TlReO<sub>4</sub> [I4<sub>1</sub>/amd] | DFT-HSE06 | calculated band gap: 4.3 eV
ScRu<sub>2</sub>Si [Fm-3m] | DFT-r2SCAN | modulus of rigidity: 77 GPa | modulus of elasticity in tension: 207 GPa
NdIr<sub>2</sub> [Fd-3m] | DFT-PBE | volumetric mass density: 15.43 g/cm3 | total density of states (TDOS) at E<sub>F</sub>: 0.47 per eV per atom
Cu2O(SO4) [C2/m] | DFT-r2SCAN | volumetric mass density: 4.17 g/cm3 | formation energy ΔE<sub>cp</sub> relative to the most competing phases: 15 meV atom⁻¹ | cohesive energy: 4.21 eV per atom; vs experiment: density 4.17 g/cm³ (dolerophanite)
LiAgTe2F10 [P-1] | an optimally tuned hybrid (PBE-based) | tuned amount of Fock exchange in the short range: 48.4 % | spread of the WF selected for tuning: 2.01 Å²
Cr<sub>2</sub>VO<sub>6</sub> [P2<sub>1</sub>] | r²SCAN+U | magnetic moment: 0.6 μ_B/atom
SbXeF9 [P1] | DFT-r2SCAN | magnetic moment: 0.0 μ_B/atom
hexagonal TaSi<sub>2</sub> | DFT-r2SCAN | atomic volume: 14 Å³ per atom; vs experiment: volume 14.47 Å³/atom (diffraction)
Tl<sub>2</sub>PbSiTe<sub>4</sub> [I-42m] | r²SCAN+rVV10 | atomic volume: 33 Å³ per atom
perovskite FeTiO<sub>3</sub> | r²SCAN+U | volumetric mass density: 4.96 g/cm3 | formation energy ΔE<sub>cp</sub> relative to the most competing phases: 63 meV atom⁻¹; vs experiment: FeTiO3 (ilmenite, R-3): density 4.7 g/cm³
K<sub>2</sub>AgP [Cmcm] | DFT-PBE | calculated band gap: 1.2 eV
monoclinic perovskite PrNiO<sub>3</sub> | DFT-HSE06 | ΔE<sub>f</sub>: -2.3 eV per atom
LaNiO3 [C2/m] | r²SCAN+rVV10 | ΔE<sub>f</sub>: -2.2 eV per atom
TlBiSeI<sub>2</sub> [P2<sub>1</sub>/m] | r²SCAN with spin-orbit coupling | spin splitting at the top of the valence band with the r2SCAN meta-GGA: 0.000 meV | valence-band-edge Rashba constant calculated with r²SCAN: 0.00 eV Å | CBM spin splitting (r2SCAN): 0.000 meV | Rashba parameter at the conduction band minimum (r2SCAN): 0.00 eV Å | r2SCAN VBM valley splitting: 0.000 meV
GdBi(PO<sub>4</sub>)<sub>2</sub> [I-4m2] | DFT-r2SCAN | K<sub>0</sub>: 136 GPa
gamma-Fe2SiO4 [Fd-3m] | r²SCAN+U | ΔE<sub>f</sub>: -2.2 eV per atom; vs experiment: formation enthalpy -2.18 eV/atom (spinel)
LiVMoF<sub>6</sub> [R3] | r²SCAN+U | largest atom-resolved magnetic moment: 2.28 μ_B | spontaneous magnetization: 0.00 T | ferromagnetic stabilization energy relative to the lowest competing magnetic order: -5 meV per magnetic atom
La<sub>2</sub>Ir<sub>3</sub>Si<sub>2</sub> [Cmcm] | DFT-PBE | atomic volume: 20 Å³ per atom
RbGeCl<sub>3</sub> [R3m] | DFT-HSE06 | calculated minimum vertical gap between the valence and conduction bands: 2.04 eV; vs experiment: RbGeCl3 (P21/m): optical gap 3.9 eV (powder, UV-visible absorption edge)
Na<sub>2</sub>SrTiO<sub>4</sub> [I-42m] | r²SCANh | calculated band gap: 5.5 eV
K6Ni5Mn6O23 [P1] | r²SCAN+U | ΔE<sub>f</sub>: -1.6 eV per atom
CaCrSb [P4/nmm] | DFT-r2SCAN | volumetric mass density: 4.77 g/cm3 | formation energy ΔE<sub>cp</sub> relative to the most competing phases: 28 meV atom⁻¹ | cohesive energy: 3.41 eV per atom
CsHfF<sub>5</sub> [Cmm2] | PBE0 | calculated minimum vertical gap between the valence and conduction bands: 8.87 eV | volumetric mass density: 5.50 g/cm3 | formation energy ΔE<sub>cp</sub> relative to the most competing phases: 52 meV atom⁻¹
Ca<sub>5</sub>CdPb<sub>3</sub> [P6<sub>3</sub>/mcm] | DFT-r2SCAN | calculated band gap: 0.0 eV
NaB<sub>3</sub>CN<sub>2</sub> [Pm], spin-paired calculation | DFT-r2SCAN | modulus of rigidity: 65 GPa | modulus of elasticity in tension: 161 GPa
Cs<sub>2</sub>AuO<sub>2</sub>Br [Cmcm] | DFT-HSE06 | calculated band gap: 3.2 eV
PbCuO<sub>2</sub> [Imma] | r²SCAN+rVV10 | largest atom-resolved magnetic moment: 0.54 μ_B | spontaneous magnetization: 0.00 T | ferromagnetic stabilization energy relative to the lowest competing magnetic order: -81 meV per magnetic atom
LiGaSi<sub>2</sub>O<sub>6</sub> [Cc] | DFT-r2SCAN | volumetric mass density: 2.09 g/cm3 | cohesive energy: 5.73 eV per atom
Ba<sub>2</sub>MgF<sub>6</sub> [I4/mmm] | G0W0 from r²SCAN | lowest direct r2SCAN+G0W0 bandgap: 11.04 eV | minimum direct gap minus fundamental gap from G0W0 on top of r2SCAN: 0.02 eV
PbBiCu<sub>4</sub>FeS<sub>6</sub> [Pmc2<sub>1</sub>] | DFT-r2SCAN | atomic volume: 19 Å³ per atom; vs experiment: volume 19.46 Å³/atom (diffraction)
Tl2MoF6 [I4/mmm] | r²SCAN+U (remark: the magnetic order is undecided) | largest atom-resolved magnetic moment: 1.09 μ_B | spontaneous magnetization: 0.14 T | ferromagnetic stabilization energy relative to the lowest competing magnetic order: 0.0 meV per magnetic atom
C<sub>3</sub>O<sub>3</sub>N<sub>3</sub>Cl<sub>3</sub> [Cmcm] | r²SCAN+D4 | atomic volume: 16 Å³ per atom